At the PBE level, SnPbZrTiO6 (Pmm2) shows a max. Γ phonon freq. (computed cell) of 764.4 cm-1 and a hole eff. mass (directional harmonic avg.) of 0.545 m0.
According to PBE, a HfIrSi2(010) slab (Pmn2_1) (11.5 Å thick layer) has a N(E) within ~0.2 eV of E_F of 0.402 states/eV per atom.
According to MACE-MPA-0 (machine-learned potential), ordered Ba0.5Sr0.5Hf0.5Zr0.5O3 (F-43m) has a mean atomic volume of 14.8 Å^3/atom.
According to vdW-DF-cx, a sheet of Sb2Se2Te (R3m) (3 layers) (remark: doubtful) has a work function Φ of 5.55 eV.
At the LDA level, Bi substituting for Zr in rutile-type ZrO2 (P42/mnm) (1 in 8) (remark: doubtful) shows a M_tot per cell of 0.488 μB and a max. atomic spin moment m_s of 0.096 μB.
At the TPSS level, a Ga2AlSb3(100) slab (Imm2) (4.3 Å thick layer) shows a theoretical direct gap E_g,dir of 1.419 eV.
According to HSE06, a Nb-for-Zr substitution in cubic perovskite calcium zirconium oxide (with 25% niobium) has a theoretical largest energy gap near the Fermi level of 4.220 eV and a theoretical highest occupied to lowest unoccupied eigenvalue gap of 0.000 eV.
At the PBE+D3(BJ) level, an ordered Ga0.5Al0.5Sb(11-20) slab (R3m) (8.8 Å thick layer) (remark: doubtful: it includes the strain energy of another functional's geometry) shows a surface formation energy of 0.68 J m-2.
According to PBE, a neutral Cd vacancy (site 2 of 2) in Cd2Zn3S4Se (Cm) (30-atom cell) has an average nearest-neighbor outward relaxation at the defect site of -0.174 angstrom and a largest host-atom relaxation distance of 0.188 angstrom.
According to PBE, a film, in (001) orientation, of platinum diarsenide (PtAs2) (~11 Å thick, outermost As replaced by Bi) has a work function Φ of 3.81 eV.
At the LDA level, the (100) facet of titanium monosilicide (TiSi) (Cmmm) (10.9 Å thick layer) (remark: doubtful: it includes the strain energy of another functional's geometry) shows a surface formation energy of 1.99 J m-2.
According to PBEsol, rock-salt indium(III) phosphide (remark: doubtful: it includes the strain energy of another functional's geometry) has a ΔH_f of -0.03 eV atom⁻¹. As measured, InP (F-43m) has a formation enthalpy of -0.46 eV/atom (298 K).
According to PBE, CsCl-type PdMn has a cell parameter a of 3.107 angstrom. As measured, it has a = 3.15 Å (diffraction).
At the LDA level, a Ta-for-Nb substitution in NbMoSe4 (P-3m1) (with 16.7% tantalum) (remark: doubtful) shows a N(E) within ~0.4 eV of E_F of 0.384 states/eV per atom.
According to PBE+D2, a two-dimensional crystal of germanium(IV) sulfide (GeS2) (P4_2/nmc) (4L) has an electron affinity (EA) of 4.50 eV.
At the SevenNet-0 (machine-learned potential) level, a neutral N vacancy in InGaNAs (P3m1) (36-atom cell, from the pure elements) shows a formation energy of 0.30 eV.